First-principles data

K3TeCl (Pnma); r2SCAN+rVV10; calculated band gap 2.4 eV
clinoenstatite-type MgGeO3; DD-RSH-CAM with spin-orbit coupling; calculated band gap 6.6 eV [measured: MgGeO3 (Pbca): optical gap = 5.68 eV (polycrystal, 295 K, diffuse reflectance)]
CuHgInTe3 (C222_1); HSE06 hybrid DFT; calculated band gap 0.6 eV
Ti(CO3)2 (P21/c); TASK; calculated band gap 2.7 eV
Ag2ZnSnTe4 (I-4); G0W0 with spin-orbit coupling; calculated band gap 0.7 eV
Sr9Ca17ZnO27 (R3m); G0W0 with spin-orbit coupling; calculated band gap 6.0 eV
PtGeSe (Pca2_1); HSE06+D3; calculated band gap 1.1 eV
Ca2PtN2 (I4/mmm); HSE06 hybrid DFT; calculated band gap 1.0 eV
Sm3SbO7 (Cmcm); DFT (PBEsol) (remark: 4f levels left out); calculated band gap 2.8 eV
CuZn2GaS4 (I-42m); HSE06 hybrid DFT; calculated band gap 2.6 eV
α-NaFeO2-type SrHfN2, spin-restricted; r2SCAN meta-GGA; calculated band gap 0.6 eV
AgZn2GaSe4 (I-42m); HSE06 with spin-orbit coupling; calculated band gap 1.8 eV
Be35MoSe36 (Cm); HSE06 hybrid DFT; calculated band gap 1.6 eV
La4Ni3Ru (Pmm2); r2SCAN meta-GGA; calculated band gap 0.0 eV
Ca2ZnSi2O7 (P-421m); r2SCAN+rVV10; calculated band gap 4.7 eV
Nowotny–Juza LiZnP; HSE06 hybrid DFT; calculated band gap 1.9 eV [measured: band gap = 2.04 eV (half-Heusler)]
Ba7CaBi16O48 (P-31m); HSE06 hybrid DFT; calculated band gap 2.8 eV
BaSrLuBiO6 (Pc); HSE06 hybrid DFT; calculated band gap 3.5 eV
AgCu2AsTe4 (I-42m); r2SCANh; calculated band gap 0.0 eV
ZnIn2SnP4 (I-42m); HSE06 hybrid DFT; calculated band gap 1.5 eV
PtGeSb (Pbca); HSE06 hybrid DFT; calculated band gap 0.3 eV
Ca3GeO (Pnma); HSE06 hybrid DFT; calculated band gap 0.7 eV [measured: Ca3GeO (Imma): optical gap = 0.8 eV (from a Tauc plot for a direct gap, at room temperature, by diffuse reflectance, on a pressed powder)]
Zr3NiC (Cmcm); r2SCAN meta-GGA; calculated band gap 0.0 eV
GaAl2N3 (Cm), start: r²SCAN; GW (G0W0@r2SCAN); calculated band gap 5.3 eV [measured: GaAl2N3 (alloy, P63mc): band gap = 4.87 eV (film, optical transmittance and reflectance)]